Simulation summary

## ScTaCO [P-6m2]
MACE-MPA-0 (machine-learned potential) results
formation energy from the elements: -1.57 eV/atom

## Ga3P2Sb [I-4m2]
PET-OMat-S (machine-learned potential) results
isotropic shear modulus μ (Hill approximation): 37.57 GPa
aggregate Young's modulus Y (VRH): 93.65 GPa
stiffness matrix element C11: 118.9 GPa
stiffness matrix element C12: 22.58 GPa
stiffness matrix element C13: 44.06 GPa
stiffness matrix element C33: 94.89 GPa

## calcium zirconium oxide [P4mm]
SevenNet-l3i5 (machine-learned potential) results
volume per atom: 14.9 Å3/atom
observed: CaZrO3 (Pm-3m): volume = 12.99 Å³/atom (diffraction)

## iron digermanide [Fmmm]
PBE results
mass per unit volume: 7.737 g/cm^3
avg. NN distance r_NN: 2.524 Å
lattice constant a: 4.936 Å
lattice parameter b: 8.360 Å
c: 8.368 Å
mean distance between the germanium site and the 15 closest atoms: 2.909 Å
observed: FeGe2 (tetragonal, I4/mcm): density = 7.7 g/cm³

## zinc-blende CdSe [F-43m], on the lattice of CdS
GW (G₀W₀@PBE) results
calculated bandgap energy: 1.48 eV
observed: unstrained CdSe (sphalerite, F-43m): band gap = 1.7 eV (300 K, direct)

## barium strontium titanium oxide BaSr2Ti3O9 [P-3m1]
rigid-ion Morse (force field) results
stiffness matrix element C44: 80.09 GPa
ν_H: 0.266
polycrystalline P-wave velocity: 7.332 km/s
transverse sound velocity v_t of the polycrystalline aggregate: 4.142 km/s
Debye temperature Θ_D from the average sound velocity: 593.7 K

## BST50 [P4mm]
PBEsol+U results
CBM effective mass: 0.68 m_0

## hafnium tantalum niobium carbide HfTa3NbC5 [Imm2], -0.75% (001) biaxial strain
PET-OMat-S (machine-learned potential) results
volume per atom: 11.4 Å3/atom

## ordered Ta0.75Nb0.25Ni2 [P3m1], sheared by +1.5% between the [0001] and [1-100] axes
r2SCAN results
avg. NN distance r_NN: 2.477 Å
shortest Ni–X distance (X in the first shell): 2.349 Å
distance from Ni to its farthest first-shell neighbor: 2.408 Å

## ZrHfMo2Si4 [Pmm2]
optB88-vdW results
calculated bandgap energy: 0.00 eV

## SrCaTi2O6 [I-42m]
vdW-DF2 results
remark: doubtful
reciprocal of the direction-averaged inverse hole effective mass: 1.890 m_0

## scandium cobalt germanide Sc4Co7Ge6 [Im-3m], uniaxial [111] strain of +1.6%, laterally clamped
PET-OMAD-S (machine-learned potential) results
strain-induced change in total energy: 2.952 meV per atom
uniaxial stress (tension positive): 4.276 GPa

## ordered Hg0.5Zn0.5Se [P3m1], +0.8% (10-10) biaxial strain
r2SCAN results
c: 6.986 Å
mass per unit volume: 6.710 g/cm^3
avg. NN distance r_NN: 2.518 Å
shortest Se–X distance (X in the first shell): 2.456 Å
distance from Se to its farthest first-shell neighbor: 2.657 Å
strain along the (10-10) plane normal: -0.828 %

## intermetallic Co2PdNi2 [R-3m], under an applied pressure of 10 GPa
EAM (force field) results
volume per atom: 11.4 Å3/atom

## lanthanum lithium titanium oxide LaLiTi2O6 [P4/mmm]
MACE-MPA-0 (machine-learned potential) results
remark: without LO-TO splitting
maximum zone-center phonon frequency (no LO-TO splitting): 792 cm⁻¹

## molybdenum diselenide, nanosheet, strained +0.5% along both in-plane axes
PBEsol results
avg. NN distance r_NN: 2.519 Å
thickness excluding van der Waals radii: 3.317 Å
shortest Se–X distance (X in the first shell): 2.519 Å
distance from Se to its farthest first-shell neighbor: 2.519 Å

## CdZnSe2 [P3m1]
PET-OMat-S (machine-learned potential) results
bulk modulus K: 49 GPa

## TiNb [Cmmm], +1% biaxial strain in the (010) plane
PBE results
volume per atom: 17.7 Å3/atom

## indium silver oxide InAg3O2 [Cmme]
r2SCAN results
near-Fermi-level density of states (DOS, window half-width ≈ 0.4 eV): 0.102 states/eV per atom

## rock-salt germanium monotelluride
PBEsol results
volume per atom: 25.6 Å3/atom
observed: volume = 26.81 Å³/atom (diffraction)

## defect chalcopyrite cadmium gallium telluride
HSE06@PBE results
calculated minimum vertical band gap: 1.862 eV

## wurtzite indium(III) antimonide
mBJ results
remark: doubtful: the gap is so narrow that the bands may be crossed or inverted
calculated bandgap energy: 0.10 eV
observed: InSb (sphalerite, F-43m): band gap = 0.17 eV (300 K, direct)

## intermetallic MnWCoNi [Fmmm], -0.75% (001) biaxial strain
PET-OMAD-S (machine-learned potential) results
volume per atom: 11.4 Å3/atom

## chromium tungsten hafnium nitride Cr2WHfN4 [P3m1], -3% (0001) biaxial strain
PBEsol results
remark: doubtful
near-Fermi-level density of states (DOS, window half-width ≈ 0.4 eV): 0.458 states/eV per atom
strain-induced change in total energy: 38.44 meV per atom
mean in-plane stress (negative in compression): -22.75 GPa